Computed values

Within PBEsol, Al5P2As2Sb [I-4m2] (remark: without LO-TO splitting) is found to have an ω_max(Γ) of 427 1/cm.
Ca4BiSbO [I4mm] was studied in MACE-MPA-0 (machine-learned potential) (remark: without LO-TO splitting), where its ω_max(Γ) equals 291 1/cm.
α-ditantalum carbide ((0001) biaxial strain, ε∥ = +2%, ε⊥ = 0) was studied in PW91, where its electronic density of states near the Fermi level (within about 0.2 eV) equals 0.257 states/eV per atom, its avg. Fermi velocity vF equals 3.952 10⁵ m/s, its strain energy Es equals 20.81 meV/atom and its average in-plane normal stress (+ tensile, − compressive) equals 11.31 GPa.
A 2D slab of SnTe2Zn was studied in LAK (remark: doubtful), where its E_vac − E_VBM equals 6.0 eV.
Within SevenNet-0 (machine-learned potential), NTiW [P3m1] is found to have a min. optical phonon freq. at Γ (imag. as negative) of 167.1 1/cm.
PbSi6Sn [R3m] was studied in GFN1-xTB (tight binding) (remark: without LO-TO splitting), where its ω_max(Γ) equals 440 1/cm.
Within r²SCAN, As2Ca2CoO8 [C2/m] is found to have a maximum atom-resolved spin moment of 2.690 μB.
lanthanum oxyselenide [P-3m1] (+1% equibiaxial strain in (10-10)) was studied in HSE06@PBE, where its calculated bandgap energy equals 3.4 eV.
In the lab, HfO2 (P21/c) shows a volume of 11.53 Å³/atom (diffraction). anatase hafnium dioxide [I41/amd] was studied in rev-vdW-DF2, where its atomic volume equals 14 Å3/atom.
Within r²SCAN, AgFe3 [Pm-3m] is found to have a net magnetization of 2.2 Bohr magnetons per atom.
NbO6ScSr2 [P4/mmm] was studied in PBEsol (remark: doubtful), where its electron band mass equals 0.42 m0.
Within vdW-DF, Ni5Si8Zr3 [Pmm2] (under 2 GPa) is found to have an electronic density of states near the Fermi level (within about 0.4 eV) of 0.502 states/eV per atom.
As measured, BaTiO3 (P4mm) has an electron mass of 6.5 m_e (n-type). rhombohedral barium titanium oxide (-3% equibiaxial strain in (0001)) was studied in PBE, where its electron band mass equals 1.17 m0.
ScAu2 [I4/mmm] was studied in PBEsol, where its atomic volume equals 18 Å3/atom.
Within PBEsol, Ga4N3P [P-43m] (-2% equibiaxial strain in (111)) is found to have a calculated bandgap energy of 0.0 eV.
Within PBE, potassium niobium oxide [Pm-3m] ((001) biaxial strain, ε∥ = +2%, ε⊥ = 0) is found to have a calculated bandgap energy of 1.5 eV.